Computed values

formula & space group & case & method & remark & result & measured \\
\hline
NaGeN & P6$_{3}$mc & - & GGA-PBE & - & net moment 0.00 μB per atom & - \\
rock-salt europium sulfide & - & - & r²SCAN & - & shear modulus 41 GPa; Young's modulus 98 GPa & - \\
CuCs$_{4}$O$_{4}$ & C2/m & - & r²SCAN & - & energy of formation -1.09 eV per atom & - \\
Sn$_{2}$InKS$_{6}$ & P1 & - & r2SCAN+rVV10 & - & calculated least direct gap 2.30 eV & - \\
Al$_{2}$ZnBeRh$_{4}$ & I4/mmm & - & r²SCAN & - & shear modulus 115 GPa; Young's modulus 293 GPa & - \\
RuMn$_{3}$Ca$_{4}$Si$_{4}$ & P$\bar{4}$m2 & - & r²SCAN & - & density 3.69 g/cm³; energy above competing phases 33 meV/atom; cohesive energy 4.12 eV/atom; states at Fermi level 0.27 per eV per atom & - \\
Au$_{2}$PbCl$_{4}$ & P4/mmm & - & HSE & - & calculated band gap 2.89 eV & - \\
Rh$_{2}$GdSi$_{2}$ & I4/mmm & - & GGA-PBE & - & calculated band gap 0.00 eV & band gap 0 eV (a metal, no gap) \\
beta-lanthanum oxyhydride & - & - & GGA-PBE & - & volume 14.9 Å³ per atom & - \\
Mg$_{3}$BN$_{3}$ (magnesium boron nitride) & Cmcm & - & r²SCAN & - & volume 10.0 Å³ per atom & Mg3BN3 (P63/mmc): volume 12.46 Å³/atom (diffraction) \\
LiOH·H2O & P2 & - & r2SCAN+D4 & - & density 1.74 g/cm³; energy above competing phases 109 meV/atom & LiOH(H2O) (monoclinic, C2/m): density 1.51 g/cm³ \\
VNaF$_{6}$ & Fm$\bar{3}$m & - & GGA-PBE & - & calculated least direct gap 3.20 eV & - \\
BiTe & P-3m1 & compare: elements & DFT-LDA & - & volume in LDA 32.76 Å³ per atom; formation energy in LDA -0.181 eV per atom & volume 33.89 Å³/atom (diffraction), formation enthalpy -34 kJ/mol (298 K, EMF of concentration cells) \\
Fe$_{2}$Ba$_{3}$TeO$_{9}$ & P$\bar{3}$m1 & - & r2SCAN+U & - & density 6.61 g/cm³ & - \\
Fe$_{5}$O$_{6}$ & C2/m & - & r2SCAN+U & - & energy of formation -1.50 eV per atom & - \\
SrBeC$_{2}$N$_{4}$ & I$\bar{4}$2d & - & G0W0 with the Bethe-Salpeter equation (from r2SCAN) & estimated for the indirect exciton, with the direct one at 5.89 eV & calculated optical gap by G0W0 and the Bethe-Salpeter equation 5.76 eV & - \\
Sr2HfTiO6 & P21/c & - & r²SCAN & - & volume 12.8 Å³ per atom & - \\
NiCr2Se4 & C2/m & - & r2SCAN+rVV10 & - & largest atomic moment 2.79 μB; magnetisation 0.00 T; lead of parallel spins over the best other order -43 meV per magnetic atom & - \\
TlPbXeF3 & P4/nmm & - & r2SCAN+rVV10 & - & energy of formation -1.93 eV per atom & - \\
NaRbSe$_{3}$ & Cmc2$_{1}$ & without spin polarization & r2SCAN+rVV10 & - & density 3.92 g/cm³; cohesive energy 2.88 eV/atom & - \\
CoFeCl6 & P2/m & - & r2SCAN+rVV10 & - & volume 21.6 Å³ per atom & - \\
RbAlMo$_{2}$O$_{8}$ (rubidium aluminum molybdate) & P$\bar{3}$m1 & - & r²SCAN & - & density 3.58 g/cm³; cohesive energy 5.64 eV/atom & - \\
Ag3NiCl8 & P-3 & - & r2SCAN+U & - & largest atomic moment 1.69 μB; magnetisation 0.00 T; lead of parallel spins over the best other order -1 meV per magnetic atom & - \\
Ni2AsO6 & P312 & - & r²SCAN & - & volume 9.2 Å³ per atom & - \\
Bi$_{2}$CdBa & I4/mmm & - & r2SCAN+rVV10 & - & calculated band gap 0.00 eV & - \\
AlBaSiH & P$\bar{3}$m1 & - & HSE & - & calculated least direct gap 0.48 eV & - \\
IrCsF$_{6}$ & R$\bar{3}$ & - & r²SCAN & - & largest atomic moment 0.92 μB; magnetisation 0.00 T; lead of parallel spins over the best other order -1 meV per magnetic atom & - \\
Ni$_{2}$MnVSb$_{2}$ & R3m & - & r²SCAN & - & energy of formation -0.32 eV per atom & - \\
TiSI & Pmmn & double counting: following, kelvin: 600 & PBEsol+DMFT at 600 K & - & magnetic ions' share of the states at the poorer edge of the gap by DMFT, taken as 0 if there is no gap or a wide band sets it 0.0 % & - \\
Mo$_{2}$CF$_{2}$ & P$\bar{3}$m1 & - & r2SCAN+rVV10 & - & volume 11.8 Å³ per atom & - \\
BaBeO$_{4}$H$_{4}$ & P4bm & - & r2SCAN+rVV10 & - & calculated least direct gap 4.75 eV & - \\
La$_{6}$Na$_{5}$O$_{6}$Br$_{13}$ & Cmm2 & - & HSE & - & calculated least direct gap 1.31 eV & - \\